| Crystal | Symmetry | Case | experimental value | Method | Atomic volume [Å^3/atom] |
|---|---|---|---|---|---|
| BiIn3O6 | R3, No. 146 | - | - | MACE-MPA-0 (machine-learned potential) | 14.1 |
| HfPtSe4 | C2/m, No. 12 | under biaxial strain of -1% in the (100) plane | - | r2SCAN+D3(BJ) | 23.4 |
| YCoGa5 | P4/mmm, No. 123 | 6 GPa | - | GGA-PBE | 16.4 |
| Sr2TiN2Br2 | I4/mmm, No. 139 | +0.8% [001] uniaxial strain | - | GGA-PBE | 21.8 |
| MnP-type NiSi | Pnma, No. 62 | - | volume 12.15 Å³/atom (diffraction) | GGA-PBE | 12.2 |
| MgHg2Te3 | I-4m2, No. 119 | -1.6% [110] uniaxial strain | - | GGA-PBEsol | 34.1 |
| Co | Fm-3m, No. 225 | - | volume 11.17 Å³/atom (diffraction) | GGA-PBE | 10.9 |
| ordered NaTa0.5Nb0.5O3 | R3, No. 146 | under biaxial strain of -1% in the (0001) plane | - | GGA-PBEsol | 11.7 |
| ordered In0.5Ga0.5As0.25P0.75 | Imm2, No. 44 | 0.5 GPa | - | vdW-DF-cx | 21.1 |
| KNb2VO8 | Pmmn, No. 59 | - | - | PBE+U | 15.7 |
| InAlO3 | P63/mmc | at 4.5 GPa | - | GGA-PBEsol | 10.7 |
| L12 NiAu3 | - | - | - | EAM (force field) | 15.6 |
| ordered SrHf0.5Zr0.5O3 | P4/mmm, No. 123 | - | - | r²SCAN | 14.1 |
| Mg2PbSiP4 | I-4, No. 82 | 10 GPa | - | GGA-PBEsol | 20.6 |
| Ca2AgSn | Amm2, No. 38 | -1.6% [001] uniaxial strain | - | GGA-PBEsol | 26.8 |
| B2 NiAl | - | - | volume 11.96 Å³/atom (diffraction) | RPBE | 12.4 |
| Pt | Fm-3m, No. 225 | - | volume 15.08 Å³/atom (diffraction) | GGA-PBE | 15.6 |
| spinel Sn3N4 | - | - | - | GGA-PBE | 13.6 |
| Sr2ZrSnO6 | I4/m, No. 87 | - | - | vdW-DF | 14.5 |
| Ni3Au3Sn2 | Pm, No. 6 | - | - | PET-OMat-S (machine-learned potential) | 16.2 |
| Zr3Nb2C5 | I4/mmm, No. 139 | 5 GPa | - | PET-MAD-S 1.6 (machine-learned potential) | 12.0 |
| Cu3Co5 | Pmm2, No. 25 | - | - | EAM (force field) | 11.4 |
| BaPb3Al2Nb2O12 | I4mm, No. 107 | - | - | GGA-PBEsol | 12.3 |
| GeSi2C3 | C2/m | - | - | GGA-PBEsol | 11.3 |